First-principles data

formula & space group & case & theory & remark & result & lab value \\
\hline
Ba3Sc4O9 & R-3m, rhombohedral & point defect Ti(Sc) (site 2 of 2), 1 in every 12 substituted & r2SCAN & - & computed largest gap near EF 3.246 eV; computed HOMO-LUMO gap 0.516 eV & - \\
Ga3Al5P7As & R3m, rhombohedral & point defect B(Ga) (site 1 of 3), 1 in every 9 substituted & LDA & - & computed largest gap near EF 1.188 eV; computed HOMO-LUMO gap 1.188 eV & - \\
rutile SnO2 & P42/mnm, tetragonal & point defect Mn(Sn), 1 in every 8 substituted & DSH & - & computed largest gap near EF 3.772 eV; computed HOMO-LUMO gap 3.772 eV; total magnetic moment per cell 3 Bohr magnetons; maximum spin magnetic moment on a single atom 3.086 Bohr magnetons & undoped SnO2 (rutile, P42/mnm): band gap = 3.8 eV (powder, UV-vis-NIR diffuse reflectance) \\
PbSn2ZnS4 & Cm, monoclinic & point defect V(Sn)[0] (3-fold site), 32 atoms per supercell & HSE06 & - & computed largest gap near EF 1.151 eV; computed HOMO-LUMO gap 1.151 eV & - \\
RhAsS & Pca21, orthorhombic & point defect Ni(Rh), 1 in every 8 substituted & HSE06 & doubtful & computed largest gap near EF 0.543 eV & undoped RhAsS (phase not stated): band gap = 1.2 eV \\
Na2Ga2GeS6 & Fdd2 & Pb substituting for Ge, 1 in 4 & HSE06 & - & computed largest gap near EF 2.834 eV; computed HOMO-LUMO gap 2.834 eV & undoped Na2Ga2GeS6 (orthorhombic, Fdd2): band gap = 3.1 eV \\
InGaAs2 & P-4m2, tetragonal & - & M08-HX & - & computed largest gap near EF 3.192 eV; computed HOMO-LUMO gap 3.192 eV & Ga0.5In0.5As (alloy, F-43m): band gap = 0.81 eV \\
Cd7Se6Te & R3m, rhombohedral & point defect V(Se)[0] (site 6 of 6), 42 atoms per supercell & HSE06 & - & computed largest gap near EF 0.862 eV; computed HOMO-LUMO gap 0.862 eV & - \\